crystal  space group  case  method  result  experimental value
NiFe  R-3m, no. 166  -  DFT (PBE)  D(E) averaged from about 0.2 eV below to about 0.2 eV above E_F 0.842 states/eV per atom; mean carrier speed at the Fermi energy 3.687 10⁵ m/s; electron spin polarization in an energy window around E_F -53.88 %; largest single-site spin moment (m_max) 2.496 Bohr magnetons  Fe0.5Ni0.5 (alloy, Fm-3m): ordered moment 2.54 μB (single crystal, for Fe, 300 K, disordered, neutron scattering)
gallium phosphide  P63/mmc, no. 194  -  r2SCAN meta-GGA  D(E) averaged from about 0.2 eV below to about 0.2 eV above E_F 0.330 states/eV per atom  -
Sr2FeCuO6  Fm-3m  +2.4% uniaxial strain along [111]  revPBE  D(E) averaged from about 0.2 eV below to about 0.2 eV above E_F 0.437 states/eV per atom; electron spin polarization in an energy window around E_F -38.72 %; largest single-site spin moment (m_max) 2.443 Bohr magnetons  -
CoPd  C2/m, no. 12  -  r2SCAN meta-GGA  D(E) averaged from about 0.2 eV below to about 0.2 eV above E_F 0.859 states/eV per atom; mean carrier speed at the Fermi energy 3.401 10⁵ m/s; electron spin polarization in an energy window around E_F -71.95 %; largest single-site spin moment (m_max) 2.189 Bohr magnetons  Co0.5Pd0.5 (alloy, Fm-3m): ordered moment 1.97 μB (for Co, magnetic diffuse neutron scattering)